| formula | symmetry | system | expt. | functional | result |
|---|---|---|---|---|---|
| TiTa₃Al₂C₂ | P3m1, no. 156 | - | - | DFT-PBEsol | D_calc 9.941 g/cm3; mean NN distance 2.316 Å; a 3.054 Å; lattice parameter c 13.83 Å; mean bond length between the Ta site and its 3 nearest neighbours 2.165 Å |
| zinc-blende GaAs | F-43m | -3% biaxial strain in the (001) plane | unstrained GaAs (F-43m): volume = 22.59 Å³/atom (diffraction) | DFT-PBEsol | cell volume per atom 22 Å³/atom |
| D022 tantalum trialuminide | I4/mmm, no. 139 | - | - | DFT-PBEsol | incompressibility 139 GPa |
| ScAl₂N₃ | I4̄m2, no. 119 | - | - | DFT (LDA) | static relative permittivity 10 |